compound  space group  system  experimental value  theory  remark  mean atomic volume [Å3/atom]
In2GaAl2Sb5  Imm2  -  -  SCAN+rVV10  -  31.0
MgScAuCu  F-43m, no. 216  -  -  vdW-DF  -  18.1
MgTa2O6  C2/m  -  MgTa2O6 (P42/mnm): volume = 11.38 Å³/atom (diffraction)  DFT (PBEsol)  -  12.3
Ni<sub>2</sub>PdInSn<sub>2</sub>  Imma, no. 74  -  -  PET-OMat-S (machine-learned potential)  -  18.7
MgZnPbSnS<sub>4</sub>  P2/m, no. 10  -  -  MACE-MPA-0 (machine-learned potential)  -  21.5
Hg2ZnSeTe2  I-4m2  -  -  hybrid DFT (HSE06)  -  31.2
TeO<sub>2</sub> (tellurium dioxide)  C2, no. 5  P = 1.5 GPa  TeO2 (P41212) at ambient pressure: volume = 14.70 Å³/atom (diffraction)  DFT (r2SCAN)  doubtful: it relaxed to a cell whose proportions differ from the given one's by over 8%  14.9
Al<sub>3</sub>P<sub>2</sub>As  P-4m2, no. 115  P = 3 GPa  -  DFT (PBEsol)  -  20.5
NaZr2BiTe2  R-3m  -  -  DFT (r2SCAN)  -  28.1
ordered Ta<sub>0.25</sub>Nb<sub>0.75</sub>Mo  Pmm2, no. 25  -  -  r2SCAN+D3(BJ)-ATM  -  16.9
MgZnSe2  P-4m2  +1.5% biaxial strain in the (001) plane  -  DFT-LDA  -  23.7
NbSi<sub>2</sub> (niobium disilicide)  Cmcm, no. 63  -  NbSi2 (P6222): volume = 14.60 Å³/atom (diffraction)  PET-OMAD-S (machine-learned potential)  -  14.6
Cd<sub>2</sub>GaAl<sub>2</sub>  P2/m, no. 10  -  -  mBEEF  -  19.5
ZrTiCSe  R3m, no. 160  -  -  DFT (PBEsol)  -  14.5
IrPd  R-3m, no. 166  -  -  DFT (r2SCAN)  -  14.4
Pd<sub>3</sub>MgCu<sub>2</sub>  P-3m1, no. 164  -  -  DFT (PBEsol)  -  13.9
AgMg<sub>2</sub>AlO<sub>4</sub>  I-42m, no. 121  -  -  DFT (PBEsol)  -  12.2
Zn4AsPN6  Cm  -  -  PET-OMAD-S (machine-learned potential)  -  11.0
ordered Sr<sub>0.5</sub>Ca<sub>0.5</sub>I<sub>0.25</sub>Br<sub>1.75</sub>  Cm, no. 8  -  -  PET-OMat-S+D3(BJ) (machine-learned potential)  -  35.6
ScBr<sub>2</sub>I  P6<sub>3</sub>/mmc, no. 194  -  -  DFT (PBEsol)  -  30.8
Be3ZnAt8  C2  -  -  HSE06+D3  -  40.4
BaYCuSe<sub>3</sub>  Cmcm, no. 63  ε<sub>biax</sub> = -1% in the (001) plane  -  PET-MAD-S 1.6 (machine-learned potential)  -  25.6
YScO4  Cm  at 9 GPa  -  DFT (r2SCAN)  -  11.2
Cu<sub>2</sub>MnTiS<sub>2</sub>Se<sub>2</sub>  Fmm2, no. 42  -  -  r2SCAN+rVV10  not the ground state  20.5
CsICl2  P63/mmc  -  CsICl2 (R-3m): volume = 35.27 Å³/atom (diffraction)  hybrid DFT (HSE06)  -  54.4
PtAuGa  P6<sub>3</sub>/mmc, no. 194  -  -  DFT (r2SCAN)  -  15.8
YIr<sub>3</sub>B<sub>2</sub>  P6/mmm, no. 191  -  YIr3B2 (C2/m): volume = 13.18 Å³/atom (diffraction)  DFT (PBEsol)  -  13.2
Nb<sub>3</sub>CuAu<sub>2</sub>Zn<sub>6</sub>  Cmmm, no. 65  ε_[010] = -1.2%, uniaxial  -  DFT (PBEsol)  -  14.9
ordered Mg<sub>0.5</sub>Zn<sub>0.5</sub>Lu  Fm-3m, no. 225  -  -  DFT (r2SCAN)  -  22.9
BaAuIn  P-6m2, no. 187  -  -  SG4  -  29.7
Sr<sub>3</sub>VPO<sub>8</sub>  R3m, no. 160  P = 5 GPa  -  PET-OMAD-S (machine-learned potential)  -  12.6
RuIn<sub>3</sub>  P4<sub>2</sub>/mnm, no. 136  ε_[110] = +1.6%, uniaxial  -  vdW-DF  -  24.9